* Ra3Ge2Si2Se (space group Ima2, no. 46): r2SCAN+rVV10 shear modulus G 22 GPa, E 54 GPa
* Ru2YGe2 (space group I4/mmm, no. 139): r2SCAN meta-GGA shear modulus G 67 GPa, E 175 GPa
* BeSiN2 (beryllium silicon nitride) (space group Pna2_1, no. 33): r2SCAN meta-GGA shear modulus G 174 GPa, E 417 GPa
* ScMo3 (space group P3m1): r2SCAN meta-GGA shear modulus G 56 GPa, E 152 GPa
* Co5Mn2Si12 (space group P4/mmm, no. 123): r2SCAN meta-GGA shear modulus G 80 GPa, E 209 GPa
* Ir3NiO6 (space group P2/m, no. 10): r2SCAN meta-GGA shear modulus G 88 GPa, E 236 GPa
* RbAgO4H4 (space group C2/m, no. 12): r2SCAN+rVV10 shear modulus G 12 GPa, E 33 GPa
* CeNi3 (space group P63/mmc): r2SCAN+rVV10 shear modulus G 40 GPa, E 110 GPa
* TaTi3Ba2As4O2 (space group Pmma, no. 51): r2SCAN meta-GGA shear modulus G 42 GPa, E 108 GPa
* Al4Nb2Ti2Si2C9 (space group P-3m1, no. 164): r2SCAN meta-GGA shear modulus G 157 GPa, E 381 GPa
* cinnabar-type mercury(II) telluride: r2SCAN+rVV10 shear modulus G 14 GPa, E 36 GPa; vs measured: HgTe (F-43m): shear modulus = 14.7 GPa, Young's modulus = 39.4 GPa (290 K, Hill average from single-crystal stiffnesses)
* Hf2YRbO6 (space group P4/mmm, no. 123): r2SCAN+rVV10 shear modulus G 28 GPa, E 75 GPa
* LiScS2 (space group R-3m): r2SCAN+rVV10 shear modulus G 42 GPa, E 102 GPa
* Ti2Al3 (space group C2/m): DFT (PBEsol) shear modulus G 75 GPa, E 185 GPa
* PbPd5 (space group P6/mmm, no. 191): r2SCAN meta-GGA shear modulus G 37 GPa, E 101 GPa
* Pt5FeMn2 (space group P4/mmm, no. 123): r2SCAN meta-GGA shear modulus G 88 GPa, E 232 GPa
* YMgAl (space group P-62m): r2SCAN meta-GGA shear modulus G 48 GPa, E 114 GPa
* Pt2Au3GeTe12 (space group P2/m): r2SCAN+rVV10 shear modulus G 26 GPa, E 64 GPa
* CsSc4Zr2N7 (space group R-3m): r2SCAN meta-GGA shear modulus G 106 GPa, E 263 GPa
* SnIn2Se (space group I-42d, no. 122): r2SCAN+rVV10 shear modulus G 17 GPa, E 45 GPa
* LaTc4Ge2 (space group Cmmm): r2SCAN meta-GGA shear modulus G 99 GPa, E 243 GPa
* krautite (MnHAsO4·H2O): r2SCAN+U+rVV10 shear modulus G 21 GPa, E 54 GPa
* MgSnO3 (space group P-31c): r2SCAN meta-GGA shear modulus G 28 GPa, E 79 GPa
* BiCsO2 (space group Pbcm, no. 57): r2SCAN+rVV10 shear modulus G 11 GPa, E 28 GPa